| Crystal | Symmetry | Functional | Result | expt. |
|---|---|---|---|---|
| cubic Ti₂ReIr | Fm3̄m | DFT (r2SCAN) | incompressibility 251 GPa | - |
| monoclinic KCuCl₃ | P2₁/c | DFT-PBE | D_calc 2.42 g/cc; ΔE vs. competing phases -11 meV/atom; E_coh per atom 2.88 eV per atom | density = 2.86 g/cm³ (monoclinic) |
| orthorhombic CsAu₃O₂ | Cmcm | r2SCAN+rVV10 | net magnetic moment μ 0.00 Bohr magnetons per atom | - |
| rhombohedral BaLaFeO₃ | R3̄m | r2SCAN+U | maximum local magnetic moment 2.92 Bohr magnetons; saturation magnetisation μ_0M_s 0.00 T; E(lowest non-FM order) − E(FM) -212.2 meV per magnetic atom | - |
| rhombohedral FeTiO₃ | R3c | DFT (r2SCAN) | D_calc 4.89 g/cc; ΔE vs. competing phases 44 meV/atom; E_coh per atom 6.10 eV per atom | density = 4.9 g/cm³ (wangdaodeite (LiNbO3 type)) |
| Ba2O(O2) | P-6m2 | hybrid DFT (HSE06) | calculated lowest direct bandgap 3.13 eV | - |
| LuHf4Ga4As | Pmmn | DFT (r2SCAN) | incompressibility 119 GPa | - |
| orthorhombic NaLiSe | Pnma | r2SCANh | heat of formation -1.39 eV per atom | - |
| orthorhombic Na₆MgSeS₃ | Cmc2₁ | DFT (r2SCAN) | calculated band gap 3.04 eV | - |
| orthorhombic CoUO₄ | Imma | r2SCAN+U | atomic volume 12.3 Å^3/atom | volume = 12.23 Å³/atom (diffraction) |
| Hg5As2 | I213 | HSE06+D3 | calculated lowest direct bandgap 1.20 eV; D_calc 9.20 g/cc | - |
| Li4NbO2F3 | P63/mmc | r2SCAN+rVV10 | net magnetic moment μ 0.00 Bohr magnetons per atom | - |
| α-Ga₄GeO₈ | - | DFT-PBE | net magnetic moment μ 0.00 Bohr magnetons per atom | - |
| cubic KNiH₃ | Pm3̄m | r2SCAN linear response | magnon band width W_mag (linear-response method) 412 meV; Curie-Weiss temperature from linear response -1141 K; linear-response magnon speed 138.4 km s⁻¹ | - |
| tetragonal ReGaGe | P4/nmm | DFT (r2SCAN) | heat of formation -0.04 eV per atom | - |
| trigonal ordered Zr₁.₅Ti₁.₅BS₂ | P3m1 | DFT (r2SCAN) | D_calc 5.11 g/cc; E_coh per atom 6.05 eV per atom; electronic DOS g(E_F) 0.355 per eV per atom | - |